Computed values

MgCd2O3 [#156] was studied in HSE06, where its theoretical bandgap equals 1.44 eV.

AlBAs2 [#115] (at the lattice parameters of AlBP2) was studied in HSE06, where its theoretical bandgap equals 0.89 eV.

Within HSE06, CdHgSTe [Pmm2] is found to have a theoretical bandgap of 0.31 eV.

Within optB88-vdW, HfMo4Se10 [P-3m1] (on the lattice of HfSn4Se10) is found to have a theoretical bandgap of 0.00 eV.

Within PBEsol, Rb2LiBi [Cmcm] is found to have a theoretical bandgap of 0.39 eV.

Ba4TeO3 [#221] was studied in OFR2, where its theoretical bandgap equals 1.72 eV.

Within HSE06, VPdNi2Ge2 [#99] is found to have a theoretical bandgap of 0.00 eV.

InGaAl2N4 [#166] ((0001) plane strained biaxially by +1%) was studied in HSE06, where its theoretical bandgap equals 3.22 eV.

Within HSE06, NbTi3Si4 [#25] is found to have a theoretical bandgap of 0.00 eV.

Li2PbGeS3Se [Cm] (-1% biaxial strain in the (010) plane) was studied in HISS, where its theoretical bandgap equals 3.07 eV.

TiW2CN2 [#156] was studied in HSE06, where its theoretical bandgap equals 0.00 eV.

SrMg2PtCd [#107] (at the lattice parameters of SrMg2PtIn) was studied in WC, where its theoretical bandgap equals 0.00 eV.

W3Al2 [P4/mbm] (on the lattice of Ta3Al2) was studied in r²SCAN+rVV10, where its theoretical bandgap equals 0.00 eV.

Au4SnSiS6 [#8] was studied in r2SCAN, where its theoretical bandgap equals 1.36 eV.

TiSi3C4 [#156] was studied in MS-B86bl, where its theoretical bandgap equals 1.16 eV.

Within r²SCAN+rVV10, MgHN [Ama2] is found to have a theoretical bandgap of 3.13 eV.

Ba2MgH6 [Fm-3m] was studied in vdW-DF3-opt2, where its theoretical bandgap equals 2.43 eV.

Measurements on Cd0.5Zn0.5S0.5Se0.5 (wurtzite, P63mc) find a band gap of 2.43 eV (film, 300 K, optical transmission). CdZnSSe [#156] ((0001) plane strained biaxially by -1.6%) was studied in SCAN0, where its theoretical bandgap equals 3.10 eV.

Within HSE12s+SOC, La2Ru4ZnGe3 [P-4m2] is found to have a theoretical bandgap of 0.00 eV.

Within HSEsol, Na2GeN2 [#139] ((100) plane strained biaxially by +1.5%) is found to have a theoretical bandgap of 1.35 eV.

MgCd3S2Se2 [#160] (P = 1.5 GPa) was studied in PBEsol, where its theoretical bandgap equals 0.86 eV.

Experimentally, TiGe2 (Fddd) has a band gap of 0 eV (metallic, no gap). Within HSE06, C54 TiGe2 is found to have a theoretical bandgap of 0.00 eV.

Within B1WC, RbKO2 [C2/c] (+0.75% uniaxial strain along [001]) is found to have a theoretical bandgap of 3.62 eV.

Within r²SCAN-L, ScRhCuSi2 [#22] is found to have a theoretical bandgap of 0.00 eV.

Within vdW-DF3-opt2, VTi2W3 [#123] is found to have a theoretical bandgap of 0.00 eV.

Within HSE06, Ti4Pt3Cu [#47] is found to have a theoretical bandgap of 0.00 eV.

Ag3Cd2BiO6 [#12] ((010) plane strained biaxially by -2%) was studied in HSE12 (remark: doubtful), where its theoretical bandgap equals 1.32 eV.

FrLaO2 [#194] (at the lattice parameters of FrYO2) was studied in HSE06, where its theoretical bandgap equals 4.07 eV.

As measured, Ni3Sn4 (C2/m) at ambient pressure has a band gap of 0 eV (metallic, no gap). Ni3Sn4 [#12] (P = 20 GPa) was studied in r2SCAN, where its theoretical bandgap equals 0.00 eV.

Within HSE12, GaAl2BSb4 [#160] (remark: doubtful) is found to have a theoretical bandgap of 0.28 eV.

Within SCAN+rVV10, V2Se3Te [#187] is found to have a theoretical bandgap of 0.00 eV.

Within LDA, Zr8LiPdAg2 [#139] (shear strain of +3% between the [100] and [001] directions) is found to have a theoretical bandgap of 0.00 eV.